{"compound": "Cd4SSe2Te", "space_group": "Cm", "method": "Stillinger-Weber (force field)", "lowest q = 0 optical phonon frequency ν_opt (minus sign if imaginary) [1/cm]": 67.22}
{"compound": "InN (indium nitride)", "method": "rev-vdW-DF2", "G_H [GPa]": 50.71, "polycrystalline Young's modulus (Hill) [GPa]": 133.8, "elastic stiffness constant C11 [GPa]": 197.4, "elastic stiffness constant C12 [GPa]": 96.89, "elastic stiffness constant C13 [GPa]": 78.02, "elastic stiffness constant C33 [GPa]": 210.3, "experimental value": "C12 = 104 GPa (wurtzite, 300 K); InN (P63mc): C11 = 225 GPa (film, grazing-incidence inelastic x-ray scattering), C13 = 108 GPa (film, grazing-incidence inelastic x-ray scattering), C33 = 265 GPa (film, grazing-incidence inelastic x-ray scattering)"}
{"compound": "Mn2MgSe3", "space_group": "Cmcm", "system": "(001) biaxial strain, ε = -1.5%", "method": "DFT-PBE", "largest Se–ligand distance in the first coordination shell [Å]": 2.736, "lattice strain Δd/d_0 of the (001) planes [%]": 0.945}
{"compound": "ordered Hf0.5Zr0.5Mo2N3", "space_group": "R3", "method": "PET-OMat-S (machine-learned potential)", "E_form [eV/atom]": -0.79}
{"compound": "ordered IrCl0.5Br2.5", "space_group": "Amm2", "method": "hybrid DFT (HSE06)", "computed minimum direct band gap [eV]": 2.496}
{"compound": "hexagonal diamond Si", "space_group": "P63/mmc", "system": "+3.6% biaxial strain in the (0001) plane", "method": "GW (G0W0 from LDA)", "computed minimum direct band gap [eV]": 0.914, "experimental value": "unstrained Si (Fd-3m): smallest direct gap = 3.4 eV (300 K)"}
{"compound": "ZnP2O6 (zinc metaphosphate)", "space_group": "C2/c", "method": "DFT (LDA)", "average volume per atom [Å³/atom]": 11.0, "experimental value": "volume = 11.31 Å³/atom (diffraction)"}
{"compound": "Mg6CdZnO8", "space_group": "C2/m", "system": "+2.25% uniaxial strain along [100]", "method": "PBE0@PBE", "computed bandgap energy [eV]": 4.68}
{"compound": "NiCo2FeB4", "space_group": "Pm", "method": "DFT-PBE", "remark": "doubtful", "N(E) within ~0.2 eV of E_F [states/eV per atom]": 0.232}
{"compound": "ZrSn3O8", "space_group": "P-4m2", "method": "DFT-PBE", "ρ_calc [g/cm³]": 5.540, "mean distance to the closest neighbouring atom [Å]": 2.081, "a-axis lattice constant [Å]": 4.025, "c-axis length [Å]": 10.64, "average Sn-site bond length (6 nearest neighbors) [Å]": 2.091}
{"compound": "Cd2SiMoO7", "space_group": "Cm", "system": "-2% strain applied along the [010] axis", "method": "MACE-MPA-0 (machine-learned potential)", "total energy per atom referenced to zero strain [meV atom⁻¹]": 0.944, "tension-positive uniaxial stress [GPa]": -1.046}
{"compound": "ZnSe (zinc selenide)", "system": "+1% strain applied along the [111] axis", "method": "DFT-PBEsol", "remark": "without LO-TO splitting", "highest Γ-point phonon frequency [1/cm]": 209, "experimental value": "unstrained ZnSe (zincblende, F-43m): highest zone-centre phonon = 207 cm⁻¹ (Raman scattering)"}
{"compound": "IrTaO4", "space_group": "Cmmm", "method": "DFT-PBE", "remark": "doubtful: it includes the strain energy of another functional's geometry", "E_form [eV/atom]": -1.89}
{"compound": "ordered W0.5Mo0.5O3", "space_group": "P4/nmm", "system": "under 10 GPa", "method": "HSE06@PBE", "computed bandgap energy [eV]": 1.83}
{"compound": "TiTaSiGe", "space_group": "Pmmn", "system": "+1.2% biaxial strain in the (100) plane", "method": "MACE-MPA-0 (machine-learned potential)", "total energy per atom referenced to zero strain [meV atom⁻¹]": 2.936, "mean in-plane stress σ_∥ (positive = tensile) [GPa]": 2.432}
{"compound": "GaS (gallium(II) sulfide)", "system": "free-standing 2D crystal, -1.2% in-plane biaxial strain", "method": "RPBE", "total energy per atom referenced to zero strain [meV atom⁻¹]": 2.882, "average in-plane stress (tensile positive) [N/m]": -1.163}
{"compound": "CoAgK2F6", "space_group": "Fm-3m", "method": "DFT-PBE", "spin polarisation near the Fermi level [%]": -69.91, "maximum site-projected spin moment [μB]": 2.547}
{"compound": "3R-molybdenum diselenide", "system": "(0001) biaxial strain, ε = +1%", "method": "PBE+D3(BJ)", "static dielectric constant": 15.3, "experimental value": "unstrained MoSe2 (P63/mmc): static permittivity = 20 (in the basal plane)"}
{"compound": "TeBr2 (tellurium dibromide)", "space_group": "P42/mnm", "method": "PBEsol+D3(BJ)", "electron band mass [m_0]": 0.40}
{"compound": "Ba2Zn3As2O2", "space_group": "I4/mmm", "system": "-1.5% biaxial strain in the (100) plane", "method": "DFT-PBEsol", "total energy per atom referenced to zero strain [meV atom⁻¹]": 3.853, "mean in-plane stress σ_∥ (positive = tensile) [GPa]": -1.944}
{"compound": "AlRuLa2O6", "space_group": "P4/mmm", "method": "DFT-PBE", "N(E) within ~0.2 eV of E_F [states/eV per atom]": 0.355}
{"compound": "SrHgPCl", "space_group": "Pmm2", "method": "DFT-PBE", "electron band mass [m_0]": 0.30}
{"compound": "Sn (tin)", "space_group": "Pmmn", "method": "DFT-PBE", "N(E) within ~0.4 eV of E_F [states/eV per atom]": 0.549}
{"compound": "Na2SeO4 (sodium selenate)", "space_group": "Fddd", "system": "+2.4% strain applied along the [001] axis", "method": "DFT-PBE", "a-axis lattice constant [Å]": 6.144, "b [Å]": 10.32, "c-axis length [Å]": 13.08, "ρ_calc [g/cm³]": 3.026, "mean distance to the closest neighbouring atom [Å]": 1.892, "smallest first-neighbour distance of oxygen [Å]": 1.677, "experimental value": "Na2SeO4 (Fddd): a = 6.099, b = 10.163, c = 12.59 Å (diffraction, on the paper's own axes); unstrained Na2SeO4 (orthorhombic, Fddd): density = 3.21 g/cm³"}
{"compound": "ordered Sn0.8Si0.2Se2", "space_group": "P-3m1", "method": "optB88-vdW", "average volume per atom [Å³/atom]": 26.4}
{"compound": "marcasite-type ruthenium ditelluride", "system": "+3.6% strain applied along the [100] axis", "method": "WC", "remark": "doubtful: the gap is so narrow that the bands may be crossed or inverted", "computed minimum direct band gap [eV]": 0.859}
{"compound": "WZ gallium arsenide", "system": "(0001) biaxial strain, ε = -3%", "method": "DFT-PBE", "a-axis lattice constant [Å]": 3.930, "c-axis length [Å]": 6.752, "ρ_calc [g/cm³]": 5.320, "mean distance to the closest neighbouring atom [Å]": 2.437, "smallest first-neighbour distance of gallium [Å]": 2.437, "largest Ga–ligand distance in the first coordination shell [Å]": 2.487, "experimental value": "unstrained GaAs (P63mc): a = 3.989, c = 6.564 Å (powder); unstrained GaAs (zincblende, F-43m): density = 5.3 g/cm³ (300 K)"}
{"compound": "hexagonal La2O3", "space_group": "P-3m1", "system": "+2% uniaxial strain along [1-100], other dimensions held", "method": "PET-MAD-S 1.6 (machine-learned potential)", "total energy per atom referenced to zero strain [meV atom⁻¹]": 3.905, "tension-positive uniaxial stress [GPa]": 3.717}
{"compound": "RuPdGe", "space_group": "P4/nmm", "method": "DFT (r2SCAN)", "remark": "doubtful", "magnetic moment [Bohr magnetons per atom]": 0.44}
{"compound": "HgBr2 (mercuric bromide)", "system": "free-standing 2D crystal", "method": "DFT-PBE", "computed minimum direct band gap [eV]": 2.087}
{"compound": "Mn4NbTi", "space_group": "P-3m1", "method": "DFT-PBE", "a-axis lattice constant [Å]": 4.778, "c-axis length [Å]": 7.849}
{"compound": "ordered AlSb0.25P0.25As0.5", "space_group": "Pm", "system": "(001) biaxial strain, ε = -1%", "method": "DFT-PBEsol", "lowest q = 0 optical phonon frequency ν_opt (minus sign if imaginary) [1/cm]": 50.03}